Computed values

| formula | symmetry | case | theory | remark | result | measured |
|---|---|---|---|---|---|---|
| GeSi3 | P3m1 | on the lattice of SnSi3 | PET-MAD-S 1.6 (machine-learned potential) | without LO-TO splitting | maximum zone-center phonon frequency (no LO-TO splitting) 436 1/cm | Si0.75Ge0.25 (diamond-type random alloy, Fd-3m): highest zone-centre phonon 502 cm⁻¹ (film, 300 K, Raman scattering) |
| MnFe2Pd4Ni5 | Pmm2 | - | SevenNet-l3i5 (machine-learned potential) | - | cell volume per atom 12.7 Å3/atom | - |
| AlSb | F$\bar{4}$3m, #216 | (111) biaxial strain, ε = +3% | RPBE | - | elastic strain energy 17.39 meV/atom; ⟨σ$_∥$⟩ (tension positive) 2.860 GPa | - |
| Ga$_4$AlPAs$_4$ | R3m, #160 | (0001) biaxial strain, ε = +1% | GFN1-xTB (tight binding) | - | cell volume per atom 23.5 Å3/atom | - |
| ordered GaP$_{0.5}$As$_{0.5}$ | P3m1, #156 | - | PBE | - | cell volume per atom 22.2 Å3/atom | - |
| MgCd$_2$SeTe$_2$ | Cm, #8 | ε_[010] = +1.5%, uniaxial | PBEsol | - | calculated E$_g$ (direct) 1.024 eV | - |
| A15 Mo$_3$Ga | - | (110) biaxial strain, ε = +2.4% | LDA | - | D(E) averaged from about 0.2 eV below to about 0.2 eV above E$_F$ 0.472 states/eV per atom | - |
| HfZr3O8 | Pmm2 | +1.6% biaxial strain in the (100) plane | PBE | - | effective mass of electrons 0.86 mₑ | - |
| Ta$_3$W$_2$Ru$_5$ | P2/m, #10 | (001) biaxial strain, ε = -1% | PBE | - | lattice parameter a 6.898 Å; unit-cell parameter b 2.971 Å; c-axis lattice parameter 7.630 Å; calculated density 15.18 g/cc; mean nearest-neighbour distance 2.639 Å; shortest Ru–X distance (X in the first shell) 2.625 Å | - |
| MnZn4 | Im-3m | -1% uniaxial strain along [001] | PBE | not the ground state | calculated E$_{gap}$ 0.00 eV | - |
| Sr$_2$CuO$_3$ | Immm, #71 | - | r²SCAN | - | D(E) averaged from about 0.2 eV below to about 0.2 eV above E$_F$ 0.120 states/eV per atom | - |
| ScNbO4 | Cmmm | -1.2% biaxial strain in the (010) plane | PBE | - | cell volume per atom 11.8 Å3/atom | - |
| GeSiN2O | P21 | +3% biaxial strain in the (100) plane, other dimensions held | PBE | - | effective mass of electrons 0.39 mₑ | - |
| Ba2TiRuO6 | Fm-3m | - | r²SCAN | - | D(E) averaged from about 0.2 eV below to about 0.2 eV above E$_F$ 0.215 states/eV per atom; spin polarization P close to the Fermi level -100 %; largest local magnetic moment (spin contribution) 1.125 μB | - |
| CuInCl$_4$ | P2/m, #10 | pressure: 2 GPa | B3LYP | - | calculated E$_g$ (direct) 2.441 eV | - |
| Ti$_2$Ni$_2$GeSi$_3$ | Pm, #6 | (001) biaxial strain, ε = +1% | PBE | - | calculated E$_{gap}$ 0.00 eV | - |
| ZrCd$_2$ | I4/mmm, #139 | - | PBEsol | - | minimum optical phonon frequency ω$_{min}$ at the Γ point (imaginary modes negative) 96.03 1/cm | - |
| YGaAl$_2$N$_4$ | C2/m, #12 | ε_[100] = -1%, uniaxial | LDA | - | calculated E$_{gap}$ 1.78 eV | - |
| Co$_3$Ni$_2$Si$_{10}$ | I4/mmm, #139 | - | PBE | - | cell volume per atom 12.9 Å3/atom | - |
| Mg$_2$SnGeO$_6$ | R3, #146 | ε_[1$\bar{1}$00] = +0.8%, uniaxial | PBEsol | - | effective mass of electrons 0.31 mₑ | - |
| zinc-blende MgO | - | - | GW (G0W0 from PBE) | - | calculated E$_g$ (direct) 5.610 eV | MgO (Fm-3m): band gap 8.0 eV (probably optical gap) |
| Ru$_3$NiCuAl$_3$ | Amm2, #38 | (001) biaxial strain, ε = +1% | PBEsol | - | cell volume per atom 12.9 Å3/atom | - |
| Li$_3$Cd | Fm$\bar{3}$m, #225 | ε_[111] = +0.75%, uniaxial | PET-OMAD-S (machine-learned potential) | - | elastic strain energy 0.128 meV/atom; uniaxial stress σ (positive in tension) 0.321 GPa | - |
| cubic LaAlO$_3$ | Pm$\bar{3}$m, #221 | (111) biaxial strain, ε = +3% | PBEsol | - | cell volume per atom 11.3 Å3/atom | unstrained LaAlO3 (Pm-3m): volume 11.08 Å³/atom (diffraction) |
| Sc$_3$In$_3$AlN$_7$ | Cm, #8 | (001) biaxial strain, ε = +3% | MACE-MPA-0 (machine-learned potential) | - | elastic strain energy 24.37 meV/atom; ⟨σ$_∥$⟩ (tension positive) 10.11 GPa | - |
| Ru$_3$RhCo$_2$Al$_6$ | Cm, #8 | - | PBEsol | - | cell volume per atom 12.6 Å3/atom | - |
| MgGeO$_3$ | P4mm, #99 | pressure: 1.5 GPa | PBE+D3(BJ) | - | cell volume per atom 11.2 Å3/atom | MgGeO3 (C2/c) at ambient pressure: volume 10.88 Å³/atom (293 K, diffraction) |
| Ba$_3$ScMnO$_6$ | C2/c, #15 | - | r²SCAN | - | magnetization M 0.36 μ_B/atom | - |
| Na$_2$Pt | P6$_3$/mmc, #194 | (10$\bar{1}$0) biaxial strain, ε = +1.5% | PBE | - | minimum optical phonon frequency ω$_{min}$ at the Γ point (imaginary modes negative) -25.05 1/cm | - |
| CuPt-ordered Ga$_{0.5}$Al$_{0.5}$As | - | ε_[0001] = -3%, uniaxial | GFN1-xTB (tight binding) | without LO-TO splitting | maximum zone-center phonon frequency (no LO-TO splitting) 338 1/cm | - |
| ordered Si$_{0.5}$Ge$_{0.5}$ | P$\bar{3}$m1, #164 | - | r²SCAN | without LO-TO splitting | maximum zone-center phonon frequency (no LO-TO splitting) 482 1/cm | Si0.5Ge0.5 (diamond-type random alloy, Fd-3m): highest zone-centre phonon 490 cm⁻¹ (film, 300 K, Raman scattering) |
| HfTaC2 | R3m | - | PET-OMAD-S (machine-learned potential) | without LO-TO splitting | maximum zone-center phonon frequency (no LO-TO splitting) 720 1/cm | - |